Simulation summary

| compound | symmetry | system | functional | remark | result | measured |
|---|---|---|---|---|---|---|
| Ti3FeSi4 | R3 | - | optB88-vdW | doubtful: it includes the strain energy of another functional's geometry | formation energy -0.40 eV per atom | - |
| K3P | P63/mmc | - | HSE06@PBE | - | computed band gap 0.82 eV | - |
| C40 CrSi2 | - | uniaxial strain ε = +2% along [0001] | DFT (PBEsol) | - | lattice constant a 4.348 Å; lattice constant c 6.442 Å; density 5.108 g/cm³; mean distance to the nearest neighbour 2.487 Å; shortest distance from Cr to its first shell of neighbours 2.488 Å; longest distance from Cr to its first shell of neighbours 2.513 Å | unstrained CrSi2 (C40, P6222): density 5 g/cm³ (pycnometry); unstrained CrSi2 (P6222): a = 4.431, c = 6.364 Å (single crystal, XRD) |
| M'-YTaO4 | P2/c | - | SevenNet-0+D3(BJ) (machine-learned potential) | - | volume 12.4 Å³ per atom | volume 12.22 Å³/atom (diffraction) |
| W2MoCrN4 | P3m1 | +2% biaxial strain in the (10-10) plane | DFT (PBE) | doubtful | density of states within about 0.2 eV of the Fermi level 0.492 states/eV per atom; energy relative to the unstrained cell 17.39 meV/atom; mean in-plane stress, positive in tension 13.94 GPa | - |
| GeBi3SbTe7 | P3m1 | biaxially strained by -2.25% in the (0001) plane | rVV10 | - | strain normal to the (0001) plane 2.458 % | - |
| SrMg2Bi2 | P-3m1 | - | DFT (PBEsol) | - | computed smallest direct gap 0.364 eV | - |
| ordered Ge0.375Si0.625 | Cm | uniaxial strain ε = +1.5% along [100] | DFT (LDA) | - | energy relative to the unstrained cell 2.355 meV/atom; uniaxial stress, positive in tension 2.422 GPa | - |
| Mg2CdCo3O6 | R3 | - | DFT (PBEsol) | not the ground state | volume 12.1 Å³ per atom | - |
| AlBNAs | P3m1 | at 5 GPa | HSE06@PBE | - | computed band gap 1.19 eV | - |
| CoNi2Cu3 | Cm | - | DFT (r2SCAN) | - | density of states within about 0.2 eV of the Fermi level 0.643 states/eV per atom; spin polarisation near the Fermi level -46.94 %; largest spin moment on one atom 1.895 μB | - |
| hcp Cu | P63/mmc | - | DFT (PBE) | - | volume 12.0 Å³ per atom | Cu (Fm-3m): volume 11.81 Å³/atom (diffraction) |
| In4NPAs2 | P1 | - | SCAN | doubtful: it includes the strain energy of another functional's geometry | energy relative to the Pm order with 62% unlike pairs 5.270 meV/atom | - |
| PtPdNi2Si4 | Pm | biaxially strained by +2% in the (010) plane | PW91 | - | density of states within about 0.2 eV of the Fermi level 0.360 states/eV per atom; energy relative to the unstrained cell 5.901 meV/atom; mean in-plane stress, positive in tension 2.782 GPa | - |
| Sr2SnNbO6 | P4/mmm | - | SevenNet-0 (machine-learned potential) | - | elastic constant C44 52.73 GPa | - |
| Al3P2As | Imm2 | - | HSE06@PBE | - | computed band gap 2.13 eV | - |
| K2TiF6 | P-3m1 | - | DFT (PBEsol) | - | lowest optical phonon at the zone centre (negative if imaginary) 39.63 cm⁻¹; mean electronic relative permittivity 2.330; long-wavelength refractive index (mean over directions) 1.526; birefringence (extraordinary less ordinary index) -0.017 | refractive index 1.475 (at 589 nm) |
| KBaHfNbO6 | F-43m | - | DFT (PBEsol) | - | density 6.691 g/cm³; mean distance to the nearest neighbour 2.179 Å; lattice constant a 8.143 Å | - |
| diamond cubic Si | - | - | rev-vdW-DF2 | - | volume 20.3 Å³ per atom | volume 20.02 Å³/atom (300 K, diffraction) |
| BaZrS3 | P3m1 | - | optB88-vdW | - | elastic constant C13 45.99 GPa; elastic constant C33 73.84 GPa; elastic constant C44 36.53 GPa | - |
| Sc2Ge3Te6 | R3m | ε_biax = +2% in the (0001) plane, all other strains zero | rev-vdW-DF2 | - | density of states within about 0.4 eV of the Fermi level 0.256 states/eV per atom; energy relative to the unstrained cell 6.350 meV/atom; mean in-plane stress, positive in tension 1.757 GPa | - |
| VTi2NbSi8 | Amm2 | - | DFT (PBEsol) | - | density 4.655 g/cm³; mean distance to the nearest neighbour 2.475 Å; lattice constant a 7.118 Å; lattice constant b 3.491 Å; lattice constant c 13.33 Å; mean distance from the V site to its 10 nearest neighbours 2.617 Å | - |
| WCrN2 | P3m1 | - | SCAN | - | net magnetic moment 0.49 μB per atom | - |
| Se | Pm-3m | - | LAK | - | density of states within about 0.2 eV of the Fermi level 0.449 states/eV per atom; mean Fermi velocity 16.83 10⁵ m/s | - |
| Zn6HgTe7 | R3m | - | PET-OMAD-S (machine-learned potential) | without LO-TO splitting | highest zone-center phonon frequency 198 cm⁻¹ | - |
| Cd3O2Se | P-3m1 | - | DFT (r2SCAN) | - | density 7.682 g/cm³; mean distance to the nearest neighbour 2.479 Å; lattice constant a 3.567 Å; lattice constant c 8.791 Å; mean distance from the Cd site to its 6 nearest neighbours 2.537 Å | - |
| WMo3SeTe7 | Pm | biaxially strained by +1.6% in the (001) plane | r²SCAN+D3(BJ) | - | density of states within about 0.4 eV of the Fermi level 0.316 states/eV per atom; mean in-plane stress, positive in tension 2.301 GPa | - |
| Sc2InAl2N5 | C2/m | - | PW91 | - | mean electron effective mass 0.48 electron masses | - |
| VTaSe4 | P-6m2 | spin polarisation off | DFT (r2SCAN) | doubtful | density of states within about 0.4 eV of the Fermi level 0.701 states/eV per atom | - |
| Ba2SrO3 | P-3m1 | - | TPSS | - | hole mass (harmonic mean over directions) 1.601 m_e | - |
| InRuF4 | P-43m | - | LDA+U | - | computed band gap 0.00 eV | - |
| InSbNAs | P3m1 | fixed InGaNAs cell | DFT (LDA) | - | density of states within about 0.2 eV of the Fermi level 0.358 states/eV per atom | - |